Simulation summary

BaV2O5(SeO3) (Pnma) | DFT (r2SCAN) | unit-cell parameter a: 14.064 angstrom | c-axis lattice parameter: 9.021 angstrom [measured: a = 13.929, b = 5.379, c = 8.985 Å (296 K, diffraction, on the paper's own axes)]